Within r²SCAN+rVV10, orthorhombic LaTh$_{3}$Bi$_{4}$ [Cmmm, #65] is found to have a V/N of 34.2 Å3/atom.

Within r2SCAN, tetragonal La$_{2}$ZrRh$_{4}$Ge$_{3}$ [P$\bar{4}$m2, #115] is found to have a V/N of 19.3 Å3/atom.

Within r²SCAN+U, ErCu3O2(SeO3)2Cl francisite is found to have a V/N of 13.7 Å3/atom. In experiments on it, the volume is 13.80 Å³/atom (293 K, diffraction).

tetragonal Ca$_{4}$Rh$_{2}$Ag [I4/mmm, #139] was studied in r2SCAN, where its V/N equals 24.3 Å3/atom.

Within r2SCAN, tetragonal Ti$_{2}$FeIr [P4/mmm, #123] is found to have a V/N of 14.3 Å3/atom.

Within r2SCAN, orthorhombic BaCa$_{2}$Pd [Cmcm, #63] is found to have a V/N of 36.2 Å3/atom.

rhombohedral AgCoS$_{2}$ [R3m, #160] was studied in r2SCAN, where its V/N equals 16.4 Å3/atom.

Within r2SCAN, monoclinic Mg$_{3}$Rh$_{2}$Al$_{7}$ [C2/c, #15] is found to have a V/N of 17.7 Å3/atom.

triclinic C$_{10}$H$_{11}$ClN$_{2}$O$_{2}$S [P$\bar{1}$, #2] was studied in r²SCAN+rVV10, where its V/N equals 10.2 Å3/atom.

orthorhombic SrYPdSe$_{3}$ [Cmcm, #63] was studied in r2SCAN, where its V/N equals 24.8 Å3/atom.

BiIrMg3 [#51] was studied in r2SCAN, where its V/N equals 21.7 Å3/atom.

monoclinic TlPuCl$_{4}$ [C2/c, #15] was studied in r²SCAN+rVV10, where its V/N equals 30.3 Å3/atom.

orthorhombic SrYAu$_{2}$Ga$_{4}$ [Amm2, #38] was studied in r2SCAN, where its V/N equals 20.0 Å3/atom.

Within r2SCAN, La2ZnAs4 [P-4m2] is found to have a V/N of 24.0 Å3/atom.

Within r2SCAN, orthorhombic Ir$_{2}$In$_{2}$Ga [Ibam, #72] is found to have a V/N of 18.1 Å3/atom.

Within r2SCAN, rhombohedral Li$_{6}$BiSb [R$\bar{3}$m, #166] is found to have a V/N of 18.1 Å3/atom.

Na2Sr6Rh [Fm-3m] was studied in r2SCAN, where its V/N equals 47.3 Å3/atom.

Within r2SCAN, rhombohedral Sr$_{2}$Mg$_{3}$Zn [R$\bar{3}$m, #166] is found to have a V/N of 28.9 Å3/atom.

Within r2SCAN, rhombohedral Na$_{4}$PaNp$_{3}$N$_{8}$ [R$\bar{3}$m, #166] is found to have a V/N of 15.0 Å3/atom.

Within r2SCAN, LaZr2Ni9 [R-3m] is found to have a V/N of 13.7 Å3/atom.

Within r2SCAN, orthorhombic SrLaPdAg [Amm2, #38] is found to have a V/N of 28.1 Å3/atom.

tetragonal Ag$_{2}$CdCl$_{4}$ [I$\bar{4}$2m, #121] was studied in r²SCAN+rVV10, where its V/N equals 26.1 Å3/atom.

orthorhombic Ta$_{2}$Nb$_{3}$W$_{3}$ [Immm, #71] was studied in r2SCAN, where its V/N equals 17.1 Å3/atom.

Within r2SCAN, MnMoW2B4 [#25] is found to have a V/N of 9.9 Å3/atom.

orthorhombic AcMgPtZn$_{2}$ [Imm2, #44] was studied in r2SCAN, where its V/N equals 21.6 Å3/atom.

Tl2NpPu2S6 [C2/m] was studied in r²SCAN+rVV10, where its V/N equals 28.8 Å3/atom.

Within r²SCAN+rVV10, monoclinic Ag$_{2}$CuBr$_{6}$ [P2$_{1}$/c, #14] is found to have a V/N of 26.6 Å3/atom.

triclinic Ca$_{10}$AlTi$_{8}$NbSi$_{10}$O$_{50}$ [P$\bar{1}$, #2] was studied in r2SCAN, where its V/N equals 11.5 Å3/atom.

Within r2SCAN, cubic MnNiZnGa [F$\bar{4}$3m, #216] is found to have a V/N of 12.9 Å3/atom.

tetragonal Na$_{2}$LiTaS$_{4}$ [P$\bar{4}$2m, #111] was studied in r²SCAN+rVV10, where its V/N equals 35.1 Å3/atom.

rhombohedral Ti$_{3}$ON [R3c, #161] was studied in r2SCAN, where its V/N equals 11.1 Å3/atom.

tetragonal indium vanadate [I4$_{1}$/amd, #141] was studied in r2SCAN, where its V/N equals 12.2 Å3/atom. Experiment gives InVO4 (Cmcm) a volume of 13.53 Å³/atom (diffraction).